{"formula": "TaVO5", "sg": "P2_1/m", "case": "-3% strain applied along the [100] axis", "xc": "r²SCAN", "atomic volume [Å³/atom]": 12.6, "experiment": "unstrained TaVO5 (Pnma): volume 16.19 Å³/atom (diffraction)"}
{"formula": "LiAuO", "sg": "Fddd", "case": "-1.5% strain applied along the [100] axis", "xc": "PBE", "d_max from Au to its first coordination shell [Å]": 2.093, "mean transverse normal strain [%]": 0.796}
{"formula": "tantalum pentoxide", "sg": "C2/m", "case": "-1% biaxial strain parallel to (100)", "xc": "PBE", "d_max from O to its first coordination shell [Å]": 2.097, "ε_zz (z normal to the (100) plane) [%]": 0.592}
{"formula": "ordered Cd0.5Zn0.5S", "sg": "P3m1", "case": "(11-20)-plane biaxial strain: +4.5%, cell clamped out of plane", "xc": "PBEsol", "mean nearest-neighbor separation [Å]": 2.450, "d_min(Zn–first shell) [Å]": 2.394, "d_max from Zn to its first coordination shell [Å]": 2.489}